## Ga2NpF6 (P-3m1, No. 164)
r2SCAN+rVV10 results
average Bader volume per Ga atom: 24.8 Å³
average Bader volume per Np atom: 17.2 Å³
average Bader volume per F atom: 17.2 Å³

## LaMnN3 (P-1, No. 2)
r²SCAN results
maximum sphere-projected spin moment: 2.51 Bohr magnetons

## Ba6Rh5O15 (R32, No. 155)
HSE06 results
calculated E_g: 1.56 eV

## K3YBi2Te6 (C2/m, No. 12)
r2SCAN shifted to the HSE06 gap with spin–orbit coupling results
static refractive index n(0): 3.17
electronic dielectric constant: 10.1
index of refraction at 589 nm: 3.35
long-wavelength Δn: 0.471
birefringence at 589 nm: 0.095
absorption threshold for vertical transitions at α = 1 μm⁻¹: 1.70 eV

## K2EuWO4(PO4) (Ibca, No. 73)
r²SCAN results
saturation magnetization: 0.33 T

## Ta4Mo3Fe (Pmmm)
r²SCAN results
magnetic moment per atom: 0.00 Bohr magnetons per atom

## NaBiSeS (R3m, No. 160)
r2SCAN+rVV10 results
effective mass of electrons in the (001) plane: 0.17 mₑ
m_e* along c: 1.8 mₑ

## Ba4CaMn2O9 (P321)
r2SCAN+U results
calculated E_g: 2.99 eV

## Rh2PdSn (Fm-3m)
r²SCAN results
magnetic moment per atom: 0.18 Bohr magnetons per atom

## Nb4O5 (P42/nmc, No. 137)
HSE06 results
size of the largest magnetic moment inside any niobium atomic sphere: 0.20 Bohr magnetons

## Ti2MnFe (P4/mmm, No. 123)
r²SCAN results
Ti 3d orbital occupancy per atom: 2.9
barycentre of the filled part of the Ti 3d band referenced to the Fermi energy: -1.85 eV
Mn 3d orbital occupancy per atom: 5.8
barycentre of the filled part of the Mn 3d band referenced to the Fermi energy: -2.10 eV
Fe 3d orbital occupancy per atom: 6.9
barycentre of the filled part of the Fe 3d band referenced to the Fermi energy: -1.95 eV

## Gd2B4O9 (P-1)
HSE06 results
calculated smallest valence-to-conduction band separation at the same k-point: 7.27 eV

## Ta2CuGa3 (P63/mmc)
r²SCAN results
interband imaginary permittivity ε″ at 3 eV: 17
interband imaginary permittivity ε″ at 5 eV: 15

## LiBaNb2O6F (I-4m2, No. 119)
r²SCAN results
VB1–VB2 splitting: 0.00 eV

## MgAg6Al6 (P6/mmm, No. 191)
r²SCAN results
average Bader volume per Mg atom: 6.8 Å³
average Bader volume per Ag atom: 24.0 Å³
average Bader volume per Al atom: 12.1 Å³

## KCe2Ag3S6 (C2/m)
r2SCAN with spin–orbit coupling results
r2SCAN+SOC band gap: 0.48 eV

## TiF3 (titanium(III) fluoride) (Cmmm, No. 65)
r2SCAN+U results
electron effective mass along a: 1.4 mₑ
effective electron mass in the b direction: 2.4 mₑ
m_e* along c: 24 mₑ

## Ca5InAl2 (I4/mcm, No. 140)
r²SCAN results
DOS at E_F: 0.56 per eV per atom

## Fr4RbBr4 (I4/m, No. 87)
r2SCAN+rVV10 results
heat of formation: -1.70 eV/atom

## potassium Kurrol's salt (KPO3)
r²SCAN results
K 3p orbital occupancy per atom: 6.0
potassium 3p band centre (filled states only, valence band top at zero): -10.58 eV
P 3p orbital occupancy per atom: 1.2
phosphorus 3p band centre (filled states only, valence band top at zero): -5.12 eV
O 2p orbital occupancy per atom: 5.0
oxygen 2p band centre (filled states only, valence band top at zero): -2.43 eV

## La2AgGa3 (Fmmm)
r²SCAN results
zz component of the Ag electric-field-gradient tensor in its principal axis system: 19.3 ×10²¹ V/m²
η_Q(Ag): 0.03

## Sc6Co5Zn (Immm, No. 71)
r²SCAN results
mean Bader effective charge Q_B of Sc: 1.43 e
mean Bader effective charge Q_B of Co: -1.47 e
mean Bader effective charge Q_B of Zn: -1.26 e

## Ti2NbRu (P4/mmm, No. 123)
r²SCAN results
resistivity–mean free path product along the worst axis: 21.7 ×10⁻¹⁶ Ω m²

## LaSbTe (Pnma, No. 62)
r2SCAN+rVV10 results
B/G: 1.57
speed of longitudinal sound waves: 3.88 km s⁻¹
sound velocity v_T (shear mode): 2.28 km s⁻¹
average sound speed v_avg: 2.53 km s⁻¹
Debye temperature (Θ_D): 239 K
glass limit of κ_lat: 0.47 W m⁻¹ K⁻¹
measured: LaSbTe (P4/nmm): Debye temperature 244.5 K (calorimetric, low-temperature C/T against T^2 fit)